Calculated properties

DFT-PBEsol predicts that BaRu2O8 in C2/m has a formation energy from the elements of -1.20 eV/atom. DFT-r2SCAN gives Mo2Sb3 in C2/m an average bond length from Mo to its 8 closest atoms of 2.811 Å. DFT-r2SCAN predicts that a neutral Si-on-V antisite in VNi2Si3 in P-4m2 (24-atom cell, from the pure elements) (remark: doubtful: it includes the strain energy of another functional's geometry) has a formation enthalpy of 0.03 eV. v2-sregTM gives PtIn4 in P4/nbm (remark: doubtful) a DOS near EF (about ±0.2 eV) of 0.387 states/eV per atom. DFT-PBEsol predicts that CoPd2 (0 0 1) in Immm (16.2 Å thick layer) has an E_surf of 2.09 J m-2. DFT-r2SCAN gives ordered Sn0.5Ge0.5 (10-10) in P63mc (H-terminated 11.2 Å slab) an ionization energy of 4.51 eV. optB88-vdW gives V2ZnN in R-3m a DOS near EF (about ±0.2 eV) of 0.617 states/eV per atom and a Fermi velocity averaged over the Fermi surface of 3.079 10⁵ m/s. DFT-PBEsol predicts that Ba2Ir2SO3 in Pm has a mean atomic volume of 18.6 Å3/atom. PET-OMAD-S (machine-learned potential) gives Pd8In in I4/mmm a C44 of 72.79 GPa, a Poisson's ratio (Hill) of 0.383, a polycrystalline P-wave velocity of 4.525 km s⁻¹, an isotropic aggregate VS of 1.972 km s⁻¹ and a Debye temperature from elastic constants of 268.8 K. DFT-HSE06 gives Zn2Si3O8 in C2/m an a-axis lattice constant of 12.30 Å, a cell parameter along the b axis of 2.750 Å and a c of 9.166 Å. r2SCAN-L gives a neutral Au-on-Sn antisite (next to 2 Sn) in Sr3AuSn3 in P-1 (28 atoms per supercell) a DOS near EF (about ±0.4 eV) of 0.410 states/eV per atom. optB88-vdW predicts that RhPt2Al4 (10-11) in R-3m (10.8 Å thick layer) (remark: doubtful: it includes the strain energy of another functional's geometry) has an E_surf of 1.77 J m-2. HSE03 gives a (100)-oriented film of NbPt3 (film thickness ~9 Å) a DOS near EF (about ±0.2 eV) of 0.509 states/eV per atom. Stillinger-Weber (force field) gives CdHg3Zn6S10 in Pm a bulk elastic modulus of 86 GPa. DFT-PBEsol gives PbHfO3 (11-20) in R-3 (11.0 Å thick layer) a calculated VBM–CBM gap of 3.27 eV. Experimentally, bulk PbHfO3 (perovskite, Pbam) has a band gap of 3.4 eV (optical measurement). DFT-PBEsol gives ScNiGa2 (0 0 1) in Cmcm (6.4 Å thick layer) a workfunction of 4.19 eV. HISS predicts that RaF2 in Fm-3m has a mean atomic volume of 21.7 Å3/atom. Experimentally, it has a volume of 21.52 Å³/atom (diffraction). DFT-PBEsol gives Hf5NbRu4 in P4/mmm a calculated VBM–CBM gap of 0.00 eV. DFT-r2SCAN gives the (100) surface of MgPdGa in Pnma (11.6 Å film) an E_surf of 1.17 J m-2. r2SCAN+rVV10 gives a neutral vacant Y site in Y4FeGa12 in Im-3m (34 atoms per supercell) a spin polarization P close to the Fermi level of -12.99 % and a largest local spin magnetic moment μ_spin of 2.400 Bohr magnetons. DFT-r2SCAN predicts that Mg2Cu3Ga in P63/mmc has a formation energy from the elements of -0.23 eV/atom. DFT-r2SCAN gives a neutral Zn-on-Al antisite (site 3 of 3) in Ca2PdZn3Al4 in P-4m2 (30-atom cell, μi = μi(pure element)) a formation enthalpy of 0.28 eV. DFT-PBEsol gives a neutral vacant As site (next to 4 In) in In2Al3PAs4 in R3m (40-atom cell, μi = μi(pure element)) (remark: doubtful) a formation enthalpy of 2.03 eV. vdW-DF2 gives a Te-for-Cl substitution (next to 6 Cs) in Cs3Ag2Cl3Br2 in Fmmm (substituted fraction x = 1/9) (remark: doubtful: the result may have an error that comes from the set-up or the analysis) a largest local spin magnetic moment μ_spin of 0.130 Bohr magnetons. r2SCAN+rVV10 predicts that a 2D sheet of Ge6SnSe8 in R-3 (thickness 1 layer) has an average nearest-neighbour interatomic distance of 2.529 Å, a thickness between the outermost atoms of 2.956 Å and an a-axis lattice constant of 9.160 Å. DFT-HSE06 predicts that Fe2CoB2 (1 0 1) in P4/mbm (6.3 Å thick layer) has a DOS near EF (about ±0.2 eV) of 0.235 states/eV per atom, a spin polarization P close to the Fermi level of 9.21 % and a largest local spin magnetic moment μ_spin of 2.984 Bohr magnetons. DFT-HSE06 predicts that a Be-for-B substitution in BaB2VO6 in R-3 (substituted fraction x = 1/8) (remark: doubtful: it includes the strain energy of another functional's geometry) has a ΔE_sub of 2.06 eV. rMS-RPBEl predicts that Co substituting for Ni (site 2 of 2) in TiNi4Al5 in P4/mmm (1 in 16) (remark: doubtful: it includes the strain energy of another functional's geometry) has a ΔE_sub of 0.30 eV. MACE-MPA-0 (machine-learned potential) gives PdAu2Sn4 (1 1 0) in C2/m (11.7 Å thick layer) an E_surf of 0.56 J m-2. HSE12 gives BaMgCu2 (11-20) in P63/mmc (9.0 Å thick layer) a DOS near EF (about ±0.2 eV) of 0.398 states/eV per atom. PBEsol+DMFT predicts that Co3B in Pnma has a largest lasting magnetic moment of any d shell in the paramagnetic regime of 0.532 Bohr magnetons, a maximum equal-time d-shell moment of 1.527 Bohr magnetons and a quasi-particle mass in units of the bare band mass of 1.869. DFT-r2SCAN gives a neutral N interstitial in YSc5S6 in C2/m (36-atom cell) a DOS near EF (about ±0.4 eV) of 0.467 states/eV per atom.